Computed values

- barite-type EuSO$_4$: the Hubbard-I limit (on PBEsol, with multiplets scaled to measurement) valence of the f ion in the Hubbard-I limit 2
- LaRh$_2$As$_2$ in I4/mmm: r2SCAN V/N 19.1 Å^3/atom
- Li2MgZnAs2 in P-4m2: r2SCAN V/N 18.4 Å^3/atom
- Ba$_4$As$_2$O in I4mm: HSE06 calculated smallest direct gap 1.23 eV
- Pb$_2$SnC$_{12}$F$_6$ in P1: r²SCAN+rVV10 magnetization M 0.00 μ_B/atom
- HfPdSb in F-43m: PBE calculated bandgap 0.00 eV
- KCuNpS3 in Cmcm: r2SCAN maximum on-site magnetic moment 2.98 Bohr magnetons, volume magnetization μ$_{0M}$ 0.24 T
- TiCrAs in P4/nmm: r2SCAN maximum on-site magnetic moment 2.66 Bohr magnetons, volume magnetization μ$_{0M}$ 0.00 T, absolute spin polarisation at the Fermi level 0.0 %, energy of the lowest non-ferromagnetic order relative to the ferromagnetic state -329.1 meV per magnetic atom
- CaCO$_3$ in Pna2$_1$: r2SCAN E$_{form}$ -2.38 eV per atom; vs experiment: CaCO3 (calcite, R-3c): formation enthalpy = -1207.4 kJ/mol (298 K, calorimetry)
- LiBaBi in P6$_3$/mmc: PBE ρ$_{calc}$ 5.79 g/cm3, atomization energy per atom 2.87 eV per atom
- MnAuF5 in C2/c: r²SCAN+U maximum on-site magnetic moment 3.92 Bohr magnetons, volume magnetization μ$_{0M}$ 0.00 T, absolute spin polarisation at the Fermi level 0.0 %, energy of the lowest non-ferromagnetic order relative to the ferromagnetic state -18 meV per magnetic atom
- skutterudite Co2Ge3Te3 in R-3: HSE06 calculated bandgap 1.10 eV; vs experiment: band gap = 0.77 eV (n-type)